PBE+D3(BJ) gives monoclinic VSn$_{3}$S$_{8}$ (P2/m) (+0.75% [100] uniaxial strain) a volume of 21.1 Å³/atom.
r²SCAN gives KLiTa2S6 (Cmmm) a volume of 21.2 Å³/atom.
GGA-PBEsol predicts that SrCaTiSnO6 (Pmmm) (at 10 GPa) has a volume of 11.8 Å³/atom.
GGA-PBEsol predicts that Gd2CuO4 (I4/mmm) has a volume of 12.5 Å³/atom. Measurements on Gd2CuO4 (I4/mmm) find a volume of 12.85 Å³/atom (diffraction).
r²SCAN gives cubic V$_{3}$CdN (Pm$\bar{3}$m) (remark: doubtful) a volume of 13.2 Å³/atom.
GGA-PBEsol predicts that monoclinic RuCo$_{2}$NiSi$_{8}$ (C2/m) has a volume of 13.2 Å³/atom.
SevenNet-l3i5+D3(BJ) (machine-learned potential) predicts that monoclinic ordered MoS$_{1.25}$Se$_{0.75}$ (Pm) (35% unlike-species pairs, Pm ordering) has a volume of 18.2 Å³/atom.
PET-OMAD-S (machine-learned potential) predicts that rhombohedral TaSi$_{5}$C$_{6}$ (R3) has a volume of 11.0 Å³/atom.
SevenNet-l3i5 (machine-learned potential) gives trigonal InGaAsP (P3m1) a volume of 25.2 Å³/atom.
GGA-PBE predicts that antifluorite Ir$_{2}$P has a volume of 14.5 Å³/atom. Experiment gives Ir2P (Fm-3m) a volume of 14.19 Å³/atom (diffraction).
MACE-MPA-0 (machine-learned potential) predicts that trigonal AuCuSn$_{2}$ (P3m1) has a volume of 21.6 Å³/atom.
GGA-PBE gives Li5SbO5 (C2/m) (+1.5% uniaxial strain along [001]) a volume of 10.5 Å³/atom. As measured, unstrained Li5SbO5 (C2/m) has a volume of 9.64 Å³/atom (diffraction).